Calculated properties

compound; symmetry; system; method; remark; result; observed
As3Ce2Ir4Mn; P-4m2; -; r²SCAN; "not the ground state; doubtful: the cell isn't fully relaxed"; volume 18 Å³/atom; -
As2Sc3Se; P-3m1; -; vdW-DF-cx; -; density of states within about 0.2 eV of the Fermi level 0.289 states/eV per atom; -
Nb3S5Se3Sn; P3m1; pressure: 1.5 GPa; r2SCAN+rVV10; -; density of states within about 0.4 eV of the Fermi level 0.478 states/eV per atom; -
NbNi2Si2; I4/mmm; -; WC; -; volume 13 Å³/atom; -
Pd3Sn; Fm-3m; on the lattice of Cu3Sn; WC; -; "density of states within about 0.2 eV of the Fermi level 0.368 states/eV per atom; mean Fermi velocity 9.213 10⁵ m/s"; -
hcp Sn; P63/mmc; -; LDA; -; density of states within about 0.2 eV of the Fermi level 0.509 states/eV per atom; -
CuGaMgPt; F-43m; -; MACE-MPA-0 (machine-learned potential); -; "shear modulus (Hill average) 16.65 GPa; Young's modulus (Hill average) 47.57 GPa; elastic constant C11 111.9 GPa; elastic constant C12 111.1 GPa; elastic constant C44 53.60 GPa; Poisson's ratio (Hill average) 0.429"; -
HgZn2S2Te; P3m1; -; GGA-PBEsol; -; calculated band gap 0.0 eV; -
AsBiCd2Rb2; P4mm; -; GGA-PBEsol; -; lowest optical phonon at the zone centre (negative if imaginary) 35.64 cm⁻¹; -
Ni3Sb; I4/mmm; -; OFR2; -; "density of states within about 0.2 eV of the Fermi level 0.751 states/eV per atom; mean Fermi velocity 3.910 10⁵ m/s"; -
CoCu2Ni2Rh; Cm; -; r²SCAN; doubtful; volume 12 Å³/atom; -
As2NaO7Sc; C2; biaxially strained by +2% in the (001) plane, cell otherwise fixed; HSE06+BSE; -; "binding energy of the lowest direct exciton 1.083 eV; energy of the lowest bright exciton 4.575 eV; refractive index at 589 nm with excitons 1.883"; -
InNi5; Cmmm; spin-unpolarized; r2SCAN-L; -; density of states within about 0.4 eV of the Fermi level 1.595 states/eV per atom; -
Al2FeIr2PdTi2; P-4m2; -; WC; -; "density of states within about 0.2 eV of the Fermi level 0.471 states/eV per atom; spin polarisation near the Fermi level 29.39 %; largest spin moment on one atom 0.717 μB"; -
ordered Ga0.875Al0.125Se0.625S0.375; P3m1; pressure: 3 GPa; MACE-MPA-0+D3(BJ) (machine-learned potential); -; volume 22 Å³/atom; -
C6NbSi4Zr; Pmm2; -; GGA-PBEsol; -; energy of formation -0.1 eV/atom; -
HfFeRhTl; F-43m; -; r²SCAN; -; "elastic constant C44 101.1 GPa; Poisson's ratio (Hill average) 0.298; longitudinal speed of sound in a polycrystal 4.621 km/s; transverse speed of sound in a polycrystal 2.477 km/s; elastic Debye temperature 326.2 K"; -
Ag2Au2Cu; I4mm; fixed Ag2CuIn2 cell; GGA-PBEsol; -; density of states within about 0.2 eV of the Fermi level 0.330 states/eV per atom; -
Fe2MnSi; Fm-3m; biaxially strained by -2% in the (001) plane; CHGNet 0.3.0 (machine-learned potential); -; volume 11 Å³/atom; unstrained Fe2MnSi (Fm-3m): volume 10.92 Å³/atom (diffraction)
Ni2PtSc4Sn; R-3m; -; HSEsol; -; calculated band gap 0.0 eV; -
HfV5; P2/m; fixed TiV5 cell; r²SCAN; -; bulk modulus 199 GPa; -
Fe5NiPt4; P4/mmm; -; WC; doubtful: it includes the strain energy of another functional's geometry; energy of formation -0.2 eV/atom; -
AlB2-type Si2Y; -; -; r²SCAN; -; "lattice constant a 4.079 Å; lattice constant c 3.982 Å; density 4.198 g/cm³; mean distance to the nearest neighbour 2.598 Å; shortest distance from Y to its first shell of neighbours 3.084 Å; longest distance from Y to its first shell of neighbours 3.084 Å"; a = 3.85, c = 4.14 Å (diffraction), density 4.265 g/cm³ (hexagonal, X-ray)
C6H12N2Te4Sn; C2/c; -; r2SCAN+rVV10; -; energy of formation 0.0 eV/atom; -